Computed values

r²SCAN gives Ti4SiPd (No. 187) (on the lattice of Ru4SiPd) a density of states within about 0.2 eV of the Fermi level of 0.749 states/eV per atom. GGA-PBE gives MnFe2Pt2Co7 (No. 25) (+3% shear strain between [100] and [010]) a density of states within about 0.4 eV of the Fermi level of 1.114 states/eV per atom, a spin polarisation near the Fermi level of -47.25 %, a largest spin moment on one atom of 3.294 μB, an energy relative to the unstrained cell of 4.063 meV/atom and a shear stress of 3.472 GPa. r²SCAN gives PbSnO3 (No. 99) a volume of 14 Å³/atom. In experiments on PbSnO3 (Fd-3m), the volume is 15.39 Å³/atom (diffraction). revPBE predicts that RuCoInAl (P4mm) has a density of states within about 0.2 eV of the Fermi level of 0.730 states/eV per atom and a mean Fermi velocity of 2.974 10⁵ m/s. SevenNet-l3i5 (machine-learned potential) predicts that PtCoSi2 (P21/m) has a bulk modulus of 177 GPa. GGA-PBE predicts that FePb2TaO6 (No. 25) has a volume of 13 Å³/atom. r²SCAN gives B20 RhSi (P213) a bulk modulus of 245 GPa. B3LYP gives TiSiO4 (No. 65) (+1.5% biaxial strain in the (001) plane) a calculated smallest direct gap of 2.977 eV.